First-principles data

cubic Li<sub>2</sub>NiGa (space group F-43m) by r²SCAN → volume per atom 12.4 Å³/atom
monoclinic Ag<sub>40</sub>GeSi<sub>7</sub>O<sub>32</sub> (space group Cm) by HSEsol → volume per atom 13.9 Å³/atom
tetragonal Rb<sub>3</sub>Nb(O<sub>2</sub>)<sub>4</sub> (space group I-42m) by r²SCAN → volume per atom 16.7 Å³/atom
δ-TaN (space group Fm-3m), no spin by r²SCAN → volume per atom 10.6 Å³/atom [observed: TaN (P6/mmm): volume 11.28 Å³/atom (diffraction)]
triclinic Pt<sub>3</sub>VC<sub>32</sub>S<sub>16</sub>F<sub>48</sub> (space group P-1) by r2SCAN+D4 → volume per atom 14.4 Å³/atom
monoclinic LiNi<sub>3</sub>AlO<sub>5</sub> (space group C2/m) by r2SCAN+U → volume per atom 8.7 Å³/atom
Bi3O2S3 (space group Cmce) by r2SCAN+rVV10 → volume per atom 20.3 Å³/atom [observed: Bi3O2S3 (I4/mmm): volume 20.31 Å³/atom (diffraction)]
Tb2Ni2Sn (space group Immm) by r²SCAN → volume per atom 19.8 Å³/atom
orthorhombic KAuCd<sub>2</sub> (space group Cmcm) by r²SCAN → volume per atom 26.1 Å³/atom
triclinic LaVN<sub>3</sub> (space group P1) by r²SCAN → volume per atom 12.9 Å³/atom
rhombohedral Ge<sub>2</sub>Te<sub>3</sub> (space group R-3m) by r2SCAN+rVV10 → volume per atom 27.6 Å³/atom
orthorhombic Sr<sub>3</sub>GaGe<sub>3</sub> (space group Imm2) by r2SCAN+rVV10 → volume per atom 26.8 Å³/atom
triclinic Co<sub>3</sub>Ga<sub>6</sub>Al<sub>18</sub>F (space group P1), spin-paired calculation by r²SCAN → volume per atom 15.7 Å³/atom
triclinic LaBi<sub>17</sub>Sc<sub>6</sub>O<sub>36</sub> (space group P1) by r2SCANh → volume per atom 16.1 Å³/atom
cubic Zr<sub>2</sub>Ir (space group Fd-3m) by r²SCAN → volume per atom 20.3 Å³/atom
monoclinic Li<sub>6</sub>CdBi<sub>5</sub> (space group P2/m) by r2SCAN+rVV10 → volume per atom 22.7 Å³/atom
tetragonal CoGa<sub>2</sub>S<sub>4</sub> (space group I-4) by r2SCAN+rVV10 → volume per atom 20.3 Å³/atom
LaCu4 (space group I-4m2) by r²SCAN → volume per atom 16.6 Å³/atom [observed: volume 16.92 Å³/atom (diffraction)]
rhombohedral Sc<sub>2</sub>MgHf (space group R-3m) by r²SCAN → volume per atom 23.7 Å³/atom
InAl31N32 (space group P-43m) by r²SCAN → volume per atom 10.6 Å³/atom
tetragonal Ti<sub>2</sub>ZnIn (space group P4/mmm) by GGA-PBEsol → volume per atom 16.6 Å³/atom
Ni6InTe2 (space group I4mm) by GGA-PBEsol → volume per atom 14.8 Å³/atom
cubic FeNi<sub>7</sub> (space group Fm-3m) by r²SCAN → volume per atom 10.7 Å³/atom
rhombohedral Sb2Te3 (space group R-3m) by rev-vdW-DF2 → volume per atom 32.8 Å³/atom [observed: volume 31.97 Å³/atom (302 K, diffraction)]
As4Se3 (space group Pnma) by HSE06+D3 → volume per atom 25.7 Å³/atom
orthorhombic SiTe (space group Cmc2<sub>1</sub>) by r²SCAN → volume per atom 30.0 Å³/atom
orthorhombic Y<sub>6</sub>AgS<sub>4</sub> (space group Cmcm) by r²SCAN → volume per atom 23.2 Å³/atom
monoclinic Ca<sub>2</sub>ZnO<sub>3</sub> (space group C2/c) by HSEsol → volume per atom 13.0 Å³/atom
tetragonal Hf<sub>4</sub>TaN<sub>4</sub> (space group I4/m) by GGA-PBEsol → volume per atom 12.3 Å³/atom
monoclinic SrGe(PO<sub>4</sub>)<sub>2</sub> (space group C2/m) by r²SCAN → volume per atom 12.2 Å³/atom [observed: SrGe(PO4)2 (C2/c): volume 12.17 Å³/atom (293 K, diffraction)]
monoclinic Ga<sub>2</sub>Si<sub>2</sub>O<sub>7</sub> (space group P2<sub>1</sub>/c) by PBE0 → volume per atom 11.0 Å³/atom
L12 CrPd3 (space group Pm-3m) by r²SCAN → volume per atom 14.7 Å³/atom